Computed values

GGA-PBEsol gives MnWC2 (Amm2) a density of states N(E) averaged over approximately E_F ± 0.2 eV of 0.437 states/eV per atom and an average Fermi velocity of 3.949 10⁵ m/s.
GGA-PBE predicts that Fe7Co4Ni3 (P4/mmm) (+1% uniaxial strain along [001]) has a mean transverse strain ε_trans of -0.497 %.
Measurements on InAs (F-43m) find a volume of 27.79 Å³/atom (diffraction). GGA-PBE predicts that 2H-indium arsenide has a volume per atom of 29.6 Å³/atom.
As measured, unstrained Nb2CrSe4 (C2/m) has a volume of 19.17 Å³/atom (diffraction). BLYP predicts that Nb2CrSe4 (C2/m) (+1% uniaxial strain along [100]) (remark: doubtful) has a volume per atom of 20.7 Å³/atom.
GGA-PBEsol predicts that Si4Ge3C (P-43m) (+3% biaxial strain in the (111) plane) has an a-axis lattice constant of 5.317 angstrom, a crystallographic density D_x of 3.785 g/cm^3, a mean nearest-neighbor separation of 2.162 angstrom, a minimum first-shell distance around Ge of 2.370 angstrom, a first-shell Ge bond distance (max.) of 2.417 angstrom and a strain perpendicular to the (111) plane of -1.303 %.
BLYP gives a sheet of W2ReS6 a work function Φ of 3.80 eV.
Experiment gives PbHfO3 (Pbam) a volume of 14.10 Å³/atom (100 K, diffraction). DFT-LDA gives cubic PbHfO3 (Pm-3m) (started as Pm-3m) a volume per atom of 13.6 Å³/atom.
MACE-MPA-0 (machine-learned potential) gives Y2Ni3PCl (R3m) (remark: doubtful: it relaxed to a cell whose proportions differ from the given one's by over 8%) a Voigt–Reuss–Hill shear modulus of 15.63 GPa, a Young's modulus E in the Hill approximation of 43.79 GPa, a c11 of 113.5 GPa, a c12 of 74.15 GPa, a c13 of 62.73 GPa and a c33 of 72.06 GPa.
In the lab, LiSbO3 (Pnna) shows a volume of 10.78 Å³/atom (diffraction). r2SCAN+D4 predicts that LiSbO3 (lithium antimonate) (R-3) has a volume per atom of 11.1 Å³/atom.
GGA-PBE gives BiNb2SbS4 (P-3m1) (+1% biaxial strain in the (0001) plane) (remark: doubtful) a density of states N(E) averaged over approximately E_F ± 0.2 eV of 0.226 states/eV per atom.
GGA-PBEsol gives HfV (P-6m2) a magnetization M of 0.55 μB per atom.
GGA-PBEsol gives RuCuAl (Imma) (on the lattice of CoCuAl) a mean nearest-neighbor separation of 2.459 angstrom and a Ru-site bond length averaged over the 6 nearest neighbours of 2.357 angstrom.
HSE06@PBE predicts that BiSbSTe2 (R3m) has a theoretical E_g^dir of 0.819 eV.
PBE+U predicts that a two-dimensional structure of CrOBr (chromium oxybromide) (+1.5% biaxial strain in its plane) has a magnetization M of 1.00 μB per atom.
GFN1-xTB (tight binding) gives AlB7N6P2 (Pm) (at 1 GPa) a density of states N(E) averaged over approximately E_F ± 0.4 eV of 0.180 states/eV per atom.
r²SCAN predicts that CdSn3S3Te (Pmm2) (remark: doubtful: it includes the strain energy of another functional's geometry) has an E_form of -0.37 eV atom⁻¹.
DFT-LDA predicts that ordered RbAuI2.5Cl0.5 (Cm) (-1% biaxial strain in the (100) plane) has a volume per atom of 34.1 Å³/atom.
PET-OMat-S+D3(BJ) (machine-learned potential) predicts that KScSn2O6 (Amm2) (at 8 GPa) has a volume per atom of 12.8 Å³/atom.
Measurements on NiAl (CsCl structure, Pm-3m) find a band gap of 0 eV (metallic, no gap). r²SCAN gives NiAl (nickel monoaluminide) (Amm2) (started as Amm2) a theoretical electronic band gap of 0.00 eV.
GGA-PBEsol predicts that MnFePt6 (P4/mmm) (+0.8% biaxial strain in the (100) plane) has a density of states N(E) averaged over approximately E_F ± 0.2 eV of 0.846 states/eV per atom, a spin polarisation in the vicinity of the Fermi level of 0.11 %, a max. atomic spin moment m_s of 3.750 Bohr magnetons, a total energy per atom referenced to zero strain of 1.785 meV atom⁻¹ and a direction-averaged in-plane stress σ_ip (positive for tension) of 2.466 GPa.
revTPSS predicts that Hf3SnO8 (I-42m) has a theoretical E_g^dir of 3.927 eV.
GGA-PBE predicts that ordered MnSe0.5Te0.5 (P-6m2) (-0.8% biaxial strain in the (0001) plane) has a volume per atom of 20.9 Å³/atom.
HSEsol gives GeSc4Te7 (P-3m1) (+1.6% biaxial strain in the (0001) plane) a theoretical electronic band gap of 1.10 eV.
Measurements on Ni (Fm-3m) find a bulk modulus of 186 GPa. GGA-PBE predicts that Ni (Fm-3m) has an incompressibility of 196 GPa.
vdW-DF-cx gives InSbI6 (R3) a hole effective mass (harmonic mean over directions) of 1.053 m_0.
GGA-PBE predicts that RuCo2 (P-3m1) (remark: not the ground state; doubtful: it includes the strain energy of another functional's geometry) has an E_form of 0.22 eV atom⁻¹.
When WS2 (P63/mmc) is measured, the highest zone-centre phonon is 438.3 cm⁻¹ (powder, 300 K, infrared reflectance). GFN1-xTB (tight binding) gives WS2 (P63/mmc) (remark: without LO-TO splitting) a top zone-centre optical mode of 450 cm^-1.
PET-MAD-S 1.6 (machine-learned potential) predicts that HfOs2 (P63/mmc) has a volume per atom of 16.5 Å³/atom.
HSE06@PBE predicts that a sheet of In3GaSe3S (+2.4% biaxial strain in its plane) has a theoretical electronic band gap of 2.16 eV.
SevenNet-0 (machine-learned potential) gives BaNbMnBi2 (I-4m2) a c44 of 13.52 GPa.
GGA-PBEsol predicts that GdGaO3 (gadolinium orthogallate) (R3c) has a magnetization M of 1.40 μB per atom.
GGA-PBE predicts that CaVCl5 (C2/c) (remark: doubtful) has a density of states N(E) averaged over approximately E_F ± 0.4 eV of 0.422 states/eV per atom and a spin polarisation in the vicinity of the Fermi level of 100 %.